Task: estimate the PBE result for Ga$_{3}$Al$_{3}$N$_{5}$As (No. 8) (+2% equibiaxial strain in (010)).
Answer: total energy per atom referenced to zero strain 6.727 meV atom⁻¹ and average in-plane stress (σ$_{xx}$ + σ$_{yy}$)/2 (tensile > 0) 4.389 GPa

Q: What does PET-OMAD-S (machine-learned potential) give for cubic perovskite SrTaO$_{3}$?
A: The incompressibility is 189 GPa.

Q: What does PBE+D4 give for TlGaSTe (Pm)?
A: The conduction-band effective mass is 0.22 m0.

Q: What does LDA give for CrMnPGe (No. 8) (remark: doubtful: it includes the strain energy of another functional's geometry)?
A: The enthalpy of formation is -0.33 eV per atom.

Q: What does LAK give for MgSnO$_{2}$ (No. 99) (remark: doubtful: it includes the strain energy of another functional's geometry)?
A: The enthalpy of formation is -1.98 eV per atom.

Task: estimate the PBEsol result for YIn$_{3}$N$_{4}$ (No. 221).
Answer: crystal density 7.762 g/cm^3, average nearest-neighbor distance ⟨d$_{NN}$⟩ 2.357 Å, cell length a 4.713 Å and ⟨d⟩ from the In site to its 6 NNs 2.357 Å

Task: estimate the PBE result for KTiOTe (No. 25) (constrained to the KTiOSe lattice).
Answer: density of states N(E) averaged over approximately E$_{F}$ ± 0.2 eV 0.377 states/eV per atom, mean Fermi velocity ⟨v$_{F}$⟩ 1.727 10⁵ m/s, spin polarization around the Fermi energy 82.00 % and largest atomic spin magnetic moment 0.739 μB

Task: estimate the LDA result for TaNbC$_{2}$ (No. 187).
Answer: cell length a 3.008 Å, unit-cell edge length c 5.682 Å, crystal density 11.11 g/cm^3, average nearest-neighbor distance ⟨d$_{NN}$⟩ 2.241 Å, shortest bond length from Nb to its first coordination sphere 2.249 Å and maximum first-shell bond length around niobium 2.249 Å

Task: estimate the GLLB-SC result for ScAlN$_{2}$ (No. 156) (-3.6% [11$\bar{2}$0] uniaxial strain, lateral dimensions fixed).
Answer: calculated band gap 5.57 eV

Task: estimate the PBEsol result for Mo3Mn3Pt2 (P-6m2) (+2.4% uniaxial strain along [1-100]).
Answer: average strain perpendicular to the loading direction -0.690 %

Task: estimate the LDA result for TiNbMo$_{2}$ (No. 44).
Answer: calculated band gap 0.00 eV

Q: What does LDA give for alpha-ZrSi?
A: The crystal density is 5.855 g/cm^3, the average nearest-neighbor distance ⟨d$_{NN}$⟩ is 2.570 Å, the cell length a is 6.895 Å, the b lattice parameter is 3.745 Å, the unit-cell edge length c is 5.242 Å and the ⟨d⟩ from the Zr site to its 7 NNs is 2.748 Å.
When ZrSi (Pnma) is measured, the density is 5.56 g/cm³ (B27 orthorhombic) and a = 6.968, b = 3.778, c = 5.291 Å (diffraction, on the paper's own axes).

Q: What does GLLB-SC give for Ge$_{3}$Si$_{3}$N$_{8}$ (No. 6)?
A: The hole effective mass m$_{h}$* harmonically averaged over directions is 1.591 m0.

Task: estimate the HSE06 result for HfTiS$_{4}$ (No. 164) (-2% equibiaxial strain in (0001)).
Answer: calculated band gap 0.86 eV

Task: estimate the PBEsol result for MgZnO$_{2}$ (No. 156) (-1.5% uniaxial deformation along [0001]).
Answer: mean atomic volume 11.8 Å³ per atom

Task: estimate the PBE+D3(BJ) result for SnCdO$_{2}$ (No. 99) (constrained to the SnZnO$_{2}$ lattice).
Answer: c$_{11}$ 48.09 GPa, c$_{12}$ 78.76 GPa, c$_{13}$ 19.50 GPa, c$_{33}$ 36.66 GPa and c$_{44}$ -29.80 GPa